Simulation summary

- W$_3$TaSe$_3$Te$_5$ (#6): r2SCAN+D3(BJ) density 9.210 g/cc, average nearest-neighbor distance ⟨d$_{NN}$⟩ 2.640 Å, cell parameter a 6.258 Å, lattice constant b 3.409 Å, lattice constant c 13.62 Å, cell angle beta (conventional cell) 94.24 deg
- Zr$_2$Ge$_2$PF (#99): rev-vdW-DF2 (remark: doubtful) near-Fermi-level density of states (DOS, window half-width ≈ 0.2 eV) 0.292 states/eV per atom
- beta-zinc pyrovanadate, external pressure of 12 GPa: DFT (PBE) V/N 11.4 Å³ per atom; vs experiment: Zn2V2O7 (C2/m) at ambient pressure: volume 12.71 Å³/atom (diffraction)
- 2H-tungsten(IV) selenide (#194), uniaxially strained by -4.5% along [0001]: GFN1-xTB (tight binding) V/N 18.1 Å³ per atom; vs experiment: unstrained WSe2 (P63/mmc): volume 20.15 Å³/atom (diffraction)
- Ge$_3$C (#156): TPSS (remark: doubtful: it includes the strain energy of another functional's geometry) ΔE$_f$ 0.96 eV atom⁻¹
- AlBN$_2$ (#156): DFT (PBEsol) V/N 8.2 Å³ per atom
- WMo3Te8 (Imm2), +1% biaxial strain in the (010) plane: DFT-LDA calculated lowest direct band-gap energy E$_{dir}$ 0.913 eV
- LaAlO$_3$ (lanthanum aluminum oxide) (#74): LAK (remark: doubtful: it includes the strain energy of another functional's geometry) ΔE$_f$ -3.66 eV atom⁻¹; vs experiment: La2Al2O6 (R-3c): formation enthalpy -3588 kJ/mol (298 K)